First-principles data

With PBE+D3(BJ), we obtain for GeSSe (space group P3m1) (-0.5% uniaxial strain along [1-100]) (remark: without LO-TO splitting) a highest Γ-point phonon frequency of 350 cm⁻¹.

Calculations on GaB2As3 (space group Imm2) with PBE (remark: without LO-TO splitting) yield a highest Γ-point phonon frequency of 625 cm⁻¹.

Calculations on In2GaAsSb2 (space group Imm2, no. 44) (biaxially strained by +3.6% in the (010) plane) with PBEsol (remark: without LO-TO splitting) yield a highest Γ-point phonon frequency of 202 cm⁻¹.

Calculations on HfNbCN (space group P4/mmm, no. 123) with PBEsol (remark: without LO-TO splitting) yield a highest Γ-point phonon frequency of 594 cm⁻¹.

With PET-MAD-S 1.6 (machine-learned potential), we obtain for WS3 (space group Pm-3m, no. 221) (remark: without LO-TO splitting) a highest Γ-point phonon frequency of 356 cm⁻¹.

Calculations on Au4PbSnP4 (space group Amm2, no. 38) with PET-OMat-S (machine-learned potential) (remark: without LO-TO splitting) yield a highest Γ-point phonon frequency of 485 cm⁻¹.

With MACE-MPA-0 (machine-learned potential), we obtain for Sc4InGaN6 (space group Pm, no. 6) (remark: without LO-TO splitting) a highest Γ-point phonon frequency of 612 cm⁻¹.

Calculations on ZrTiO4 (space group I-4m2) (-0.8% biaxial strain in the (001) plane) with PBE (remark: without LO-TO splitting) yield a highest Γ-point phonon frequency of 652 cm⁻¹. When unstrained ZrTiO4 (zirconium titanate, Zr/Ti disordered, Pbcn) is measured, the highest zone-centre phonon is 790 cm⁻¹ (powder, Raman spectroscopy).

With LDA, we obtain for CdCl2-type NiCl2 (space group R-3m) (remark: without LO-TO splitting) a highest Γ-point phonon frequency of 277 cm⁻¹.

Calculations on BiCuSeO (space group P4/nmm, no. 129) with PBEsol (remark: without LO-TO splitting) yield a highest Γ-point phonon frequency of 416 cm⁻¹.

Calculations on Se (space group P3121) with PBE+D3 (remark: without LO-TO splitting) yield a highest Γ-point phonon frequency of 206 cm⁻¹. Measurements on it find a highest zone-centre phonon of 237 cm⁻¹ (trigonal, A1 Raman).

Calculations on WMo3S8 (space group Pmm2, no. 25) with SevenNet-0+D3(BJ) (machine-learned potential) (remark: without LO-TO splitting) yield a highest Γ-point phonon frequency of 419 cm⁻¹.